First-principles data

Within r2SCAN, RhNiCa2Sb2 in Ibam is found to have a V/N of 22.4 Å³/atom.
Within r2SCAN, Li2Sr2Al(PO4)3 in P21/c is found to have a V/N of 11.7 Å³/atom. In experiments on it, the volume is 11.78 Å³/atom (293 K, diffraction).
La2Ir5B2 in R-3m was studied in r2SCAN, where its V/N equals 15.7 Å³/atom.
Zr2Ir in I4/mcm was studied in r2SCAN, where its V/N equals 20.4 Å³/atom.
SnInAu in Pnma was studied in r2SCAN, where its V/N equals 24.4 Å³/atom.
Within r2SCAN, ScMnSn in P-62m is found to have a V/N of 20.5 Å³/atom.
Within r2SCAN, NbCa3N3 in Cmcm is found to have a V/N of 17.1 Å³/atom.
Within r2SCAN+rVV10, MgPbRbCl6 in P-31c is found to have a V/N of 31.0 Å³/atom.
FeLaSi in Pnma was studied in r2SCAN, where its V/N equals 19.6 Å³/atom.
Ag4Pd5 in I4/mmm was studied in r2SCAN, where its V/N equals 15.9 Å³/atom.
Cu2LiSi in Fm-3m was studied in r2SCAN, where its V/N equals 11.6 Å³/atom. In the lab, it shows a volume of 12.04 Å³/atom (diffraction).
CuLiRb2H4 in Fddd was studied in r2SCAN, where its V/N equals 17.6 Å³/atom.
Within r2SCAN+U, Ce3CCl5 in C2/c is found to have a V/N of 26.8 Å³/atom.
Within r2SCAN, Fe2ZnC in R3m is found to have a V/N of 10.5 Å³/atom.
Within r2SCAN, half-Heusler SnNiTi is found to have a V/N of 17.2 Å³/atom. Measurements on it find a volume of 17.44 Å³/atom (diffraction).
Within r2SCAN+rVV10, In2PbI6 in R3 is found to have a V/N of 40.8 Å³/atom.
Within r2SCAN, Ni3Ce7 in P63mc is found to have a V/N of 24.7 Å³/atom.
Within r2SCAN, NiGe in C2/m is found to have a V/N of 13.3 Å³/atom. Measurements on NiGe (Pnma) find a volume of 13.40 Å³/atom (diffraction).
TaPtMgO6 in P42nm was studied in r2SCAN, where its V/N equals 11.2 Å³/atom.
Ta2TiSe4S2 in P3m1 was studied in r2SCAN+rVV10, where its V/N equals 22.0 Å³/atom.
Within r2SCAN+U, CuAg2F6 in P21/c is found to have a V/N of 14.7 Å³/atom.
Y8Ge3TeSe4 in R-3m was studied in r2SCAN+rVV10, where its V/N equals 25.2 Å³/atom.
SnNi2Y4Ge4 in C2/m was studied in r2SCAN, where its V/N equals 19.9 Å³/atom.
K8H3Cl4F in R-3m was studied in r2SCAN+rVV10, where its V/N equals 25.7 Å³/atom.